Computed values

Task: estimate the DFT (r2SCAN) result for ScNb<sub>4</sub>Fe<sub>5</sub> [P4/mmm] (ε_[100] = -1.2%, uniaxial).
Answer: DOS within ~0.2 eV of E<sub>F</sub> 0.684 states/eV per atom, spin polarisation in the vicinity of the Fermi level 55.16 % and maximum site-projected spin moment 1.644 μ_B

Task: estimate the vdW-DF2 result for PtPdZnGa [P4mm].
Answer: DOS within ~0.2 eV of E<sub>F</sub> 0.399 states/eV per atom and average v<sub>F</sub> 6.238 10⁵ m/s

Q: What does HSE06+D3(BJ) give for VTaCSe<sub>2</sub> [P3m1]?
A: The theoretical bandgap energy is 0.00 eV.

Task: estimate the PET-OMAD-S (machine-learned potential) result for Li<sub>2</sub>Al<sub>2</sub>SeS<sub>3</sub> [Amm2] (P1-ordered, unlike-pair fraction 50%).
Answer: G<sub>VRH</sub> 17.23 GPa, polycrystalline Young's modulus (Hill) 45.25 GPa, highest Gamma-point phonon wavenumber of the calculated cell 484.8 1/cm, ΔE vs. C2 order 119.7 meV atom⁻¹, Poisson's ratio (Voigt–Reuss–Hill average) 0.313 and isotropic aggregate V<sub>P</sub> 5.051 km s⁻¹

Q: What does HSE06+BSE give for SeO<sub>2</sub> [Pmc2<sub>1</sub>] (+2% (010) biaxial strain)?
A: The binding energy of the first direct exciton is 1.137 eV, the lowest bright exciton energy is 4.144 eV, the threshold energy for strong absorption (10 per micrometer) is 3.990 eV, the spectral reflectance at 589 nm is 12.93 % and the 589 nm refractive index is 2.123.
As measured, unstrained SeO2 (P42/mbc) has a refractive index of 1.76 (at 589 nm).

Q: What does PET-OMat-S (machine-learned potential) give for Pu<sub>3</sub>Al [P4mm]?
A: The V/N is 21.2 Å³/atom.

Task: estimate the hybrid DFT (HSE06) result for Cr<sub>3</sub>Hf<sub>2</sub>Ta<sub>3</sub>C<sub>8</sub> [P2/m] (ε_[001] = +4.5%, uniaxial).
Answer: theoretical bandgap energy 0.00 eV

Task: estimate the hybrid DFT (HSE06) result for BAl<sub>2</sub>P<sub>2</sub>As [P3m1].
Answer: theoretical bandgap energy 1.74 eV

Q: What does GFN1-xTB (tight binding) give for SnSi<sub>5</sub> [R32] (using the GeSi<sub>5</sub> cell parameters)?
A: The elastic modulus C<sub>44</sub> is 29.69 GPa, the Poisson's ratio (Voigt–Reuss–Hill average) is 0.322, the isotropic aggregate V<sub>P</sub> is 6.785 km s⁻¹, the polycrystalline transverse sound velocity is 3.480 km s⁻¹ and the Debye characteristic temperature from elastic data is 411.8 K.

Task: estimate the DFT (r2SCAN) result for Cu<sub>2</sub>CoI<sub>4</sub> [Fmm2] (+1.5% (001) biaxial strain).
Answer: V/N 31.2 Å³/atom

Task: estimate the r2SCAN+D3(BJ) result for GePBr [P6<sub>3</sub>mc] (remark: without LO-TO splitting).
Answer: ω<sub>max</sub>(Γ) 361 1/cm

Q: What does RPA@PBEsol give for VNi [R-3m] (remark: doubtful: it includes the strain energy of another functional's geometry)?
A: The enthalpy of formation is 0.03 eV atom⁻¹.

Task: estimate the hybrid DFT (HSE06) result for Al [Fm-3m] (+2.25% shear strain between [001] and [110]).
Answer: theoretical bandgap energy 0.00 eV
In experiments on unstrained Al (Fm-3m), the band gap is 0 eV (a metal, no gap).

Task: estimate the TASK result for CaTiIrAl [P4<sub>2</sub>22].
Answer: theoretical bandgap energy 0.23 eV

Task: estimate the GFN1-xTB (tight binding) result for W<sub>2</sub>MoSe<sub>6</sub> [P-6m2] (remark: doubtful: it relaxed to a cell whose proportions differ from the given one's by over 8%).
Answer: V/N 19.7 Å³/atom

Task: estimate the DFT-PBEsol result for CrFePt2 [C2/m].
Answer: enthalpy of formation -0.17 eV atom⁻¹

Q: What does hybrid DFT (HSE06) give for Li3SeH [Pm-3m]?
A: The theoretical E<sub>g</sub>^dir is 5.094 eV.

Q: What does DD-PBE0 give for InAl3As2P2 [P3m1]?
A: The theoretical bandgap energy is 2.12 eV.

Q: What does MACE-MPA-0 (machine-learned potential) give for ilmenite-type LiNbO<sub>3</sub> [R-3]?
A: The elastic modulus C<sub>44</sub> is 15.18 GPa, the Poisson's ratio (Voigt–Reuss–Hill average) is 0.319, the isotropic aggregate V<sub>P</sub> is 5.269 km s⁻¹, the polycrystalline transverse sound velocity is 2.718 km s⁻¹ and the Debye characteristic temperature from elastic data is 398.6 K.
When LiNbO3 (R3c) is measured, the longitudinal speed of sound is 7.4 km/s and the Debye temperature is 560 K (calorimetric, approximate; same value from elastic constants). When LiNbO3 (trigonal, R3c) is measured, the Poisson's ratio is 0.261 (single crystal, 298 K, Hill average of single-crystal constants, adiabatic, ultrasonic pulse) and the transverse speed of sound is 3.777 km/s (single crystal, 293 K, Hill average of single-crystal constants, adiabatic, resonance).

Q: What does rev-vdW-DF2 give for alpha-As2Te3 [C2/m] (-0.8% biaxial strain in the (100) plane)?
A: The V/N is 28.4 Å³/atom.
Measurements on unstrained As2Te3 (C2/m) find a volume of 28.45 Å³/atom (diffraction).

Task: estimate the r2SCAN+rVV10 result for Ge<sub>3</sub>C [Imm2].
Answer: DOS within ~0.2 eV of E<sub>F</sub> 0.063 states/eV per atom

Task: estimate the DFT (LDA) result for Hf<sub>2</sub>PtNiSi<sub>2</sub> [R3m].
Answer: V/N 16.7 Å³/atom

Task: estimate the DFT (r2SCAN) result for CdZn3SnO6 [R3m] (remark: doubtful: the gap is so narrow that the bands may be inverted).
Answer: conduction-band effective mass 0.11 m_e

Task: estimate the DFT-PBEsol result for TaMoRu2Ni2Si6 [Cm].
Answer: V/N 14.7 Å³/atom